Simulation summary

Ir (space group R-3m), (10-11) surface, 11.7 Å film / r2SCAN meta-GGA / density of states within about 0.2 eV of the Fermi level 1.205 states/eV per atom
KPrTe2 (space group R-3m, No. 166) / r2SCAN meta-GGA / density of states within about 0.2 eV of the Fermi level 1.038 states/eV per atom / mean Fermi velocity 0.802 10⁵ m/s / spin polarisation near the Fermi level 99.98 % / largest spin moment on one atom 2.168 μB
SrRhGe3 (space group I4mm), (100) surface, 8.8 Å film / r2SCAN meta-GGA / density of states within about 0.2 eV of the Fermi level 0.552 states/eV per atom
(001)-oriented Nb6Mn5Ru surface (space group Immm, No. 71), 6.5 Å film / PBEsol+SOC / density of states within about 0.2 eV of the Fermi level 0.991 states/eV per atom / largest spin moment on one atom 1.895 μB / largest orbital moment on one atom, in size 0.020 μB
kotulskite (PdTe) (space group P63/mmc), (10-10) surface, 7.2 Å film / SCAN+rVV10 (remark: doubtful) / density of states within about 0.2 eV of the Fermi level 0.491 states/eV per atom
FeRh5Ga4 (space group P4/mmm, No. 123) / HSEsol / density of states within about 0.2 eV of the Fermi level 0.261 states/eV per atom / spin polarisation near the Fermi level -18.23 % / largest spin moment on one atom 3.695 μB
(100)-oriented CaNiPN surface (space group P4/nmm, No. 129), 10.9 Å film / DFT-LDA / density of states within about 0.2 eV of the Fermi level 0.380 states/eV per atom
bcc iron (space group Im-3m, No. 229) / DFT (PBEsol) / density of states within about 0.2 eV of the Fermi level 0.954 states/eV per atom / mean Fermi velocity 4.169 10⁵ m/s / spin polarisation near the Fermi level 43.90 % / largest spin moment on one atom 2.071 μB / magnetocrystalline anisotropy (positive for an easy axis) 0.000 meV/atom / magnetocrystalline anisotropy per volume (positive for an easy axis) 0.000 MJ/m³ [expt.: ordered moment 2.2 μB (for Fe, neutron scattering), magnetic anisotropy constant 0.0481 MJ/m³ (273 K, torque)]
HfSnS2 (space group R-3m, No. 166) / TM / density of states within about 0.2 eV of the Fermi level 0.466 states/eV per atom / mean Fermi velocity 6.616 10⁵ m/s
SrIrSi (space group P4/nmm), (100) surface, 10.2 Å film / HSE06 hybrid DFT (remark: doubtful) / density of states within about 0.2 eV of the Fermi level 0.539 states/eV per atom
Sr6Sb3O2, (101) film, about 15 Å thick (on the ordered crystal's own axes), with N for the outermost O / HSE06 hybrid DFT / density of states within about 0.2 eV of the Fermi level 0.650 states/eV per atom
(010)-oriented NiCu5Al6 surface (space group Cmmm, No. 65), 18.5 Å film / r2SCAN+rVV10 / density of states within about 0.2 eV of the Fermi level 0.207 states/eV per atom
NbRh2Al3 (space group P4/mmm, No. 123) / DFT (PBEsol) / density of states within about 0.2 eV of the Fermi level 0.380 states/eV per atom / shear modulus (Hill average) 93.08 GPa / Young's modulus (Hill average) 239.3 GPa / elastic constant C11 309.9 GPa / elastic constant C12 123.0 GPa / elastic constant C13 140.2 GPa
(10-10)-oriented AuCu2Sn3 surface (space group P-3m1, No. 164), 7.3 Å film / HSE06 hybrid DFT / density of states within about 0.2 eV of the Fermi level 0.431 states/eV per atom
Y3Sc2 (space group C2/c), (001) surface, 4.1 Å film / r2SCAN meta-GGA / density of states within about 0.2 eV of the Fermi level 1.847 states/eV per atom
(010)-oriented Y6N5F surface (space group C2/m, No. 12), 5.2 Å film / HSE12s / density of states within about 0.2 eV of the Fermi level 0.529 states/eV per atom
(10-10)-oriented LaScCu4 surface (space group P6/mmm, No. 191), 7.3 Å film / r2SCAN+rVV10 / density of states within about 0.2 eV of the Fermi level 0.733 states/eV per atom
(11-20)-oriented ordered Ta0.5Nb0.5W2 surface (space group P-3m1, No. 164), 4.5 Å film / r2SCAN meta-GGA / density of states within about 0.2 eV of the Fermi level 1.036 states/eV per atom
Au5Sn2Sb2 (space group C2/m), (010) surface, 8.9 Å film / N12 / density of states within about 0.2 eV of the Fermi level 0.457 states/eV per atom
(100)-oriented PdAuAgIn surface (space group I-4m2, No. 119), 8.3 Å film / r2SCAN meta-GGA / density of states within about 0.2 eV of the Fermi level 0.369 states/eV per atom
TiMnSb (space group P63/mmc, No. 194) / DFT (PBEsol) / density of states within about 0.2 eV of the Fermi level 1.134 states/eV per atom / spin polarisation near the Fermi level -31.23 % / largest spin moment on one atom 2.305 μB
AuAg4, (001) film, about 10 Å thick ({100} on the underlying cubic axes), with Pd for the outermost Ag / LDA (VWN) / density of states within about 0.2 eV of the Fermi level 0.577 states/eV per atom
(010)-oriented La3Co2Ga3 surface (space group C2/m, No. 12), 6.5 Å film / r2SCAN meta-GGA / density of states within about 0.2 eV of the Fermi level 0.747 states/eV per atom
Mg2In7 (space group P-31m) / DFT (PBEsol) (remark: doubtful: the k-mesh, or the interpolation on it, may be too coarse) / density of states within about 0.2 eV of the Fermi level 0.290 states/eV per atom
(10-10)-oriented Hf2Mn3Fe surface (space group P63/mmc, No. 194), 8.3 Å film / r2SCAN meta-GGA (remark: doubtful) / density of states within about 0.2 eV of the Fermi level 0.798 states/eV per atom / spin polarisation near the Fermi level -5.76 % / largest spin moment on one atom 3.875 μB
(010)-oriented Pd2In surface (space group Pnma, No. 62), 10.4 Å film / DFT (PBEsol) / density of states within about 0.2 eV of the Fermi level 0.421 states/eV per atom
(101)-oriented Ti3Sb surface (space group I4/mcm, No. 140), 11.6 Å film / r2SCAN meta-GGA / density of states within about 0.2 eV of the Fermi level 0.951 states/eV per atom
(110)-oriented V3W surface (space group Fm-3m, No. 225), 6.4 Å film / DFT (PBEsol) / density of states within about 0.2 eV of the Fermi level 1.376 states/eV per atom
ZrPd5In4 (space group P4/mmm, No. 123) / DFT (PBEsol) / density of states within about 0.2 eV of the Fermi level 0.415 states/eV per atom / shear modulus (Hill average) 32.75 GPa / Young's modulus (Hill average) 90.76 GPa / elastic constant C11 153.4 GPa / elastic constant C12 128.1 GPa / elastic constant C13 117.0 GPa
Y2InN (space group Cmcm), (001) surface, 7.2 Å film / HSEsol / density of states within about 0.2 eV of the Fermi level 0.541 states/eV per atom
Mg4RhNi (space group I422) / HSE06 hybrid DFT (remark: doubtful) / density of states within about 0.2 eV of the Fermi level 0.362 states/eV per atom
(110)-oriented Li2CdGe surface (space group Fm-3m, No. 225), 9.0 Å film / r2SCAN+rVV10 / density of states within about 0.2 eV of the Fermi level 0.239 states/eV per atom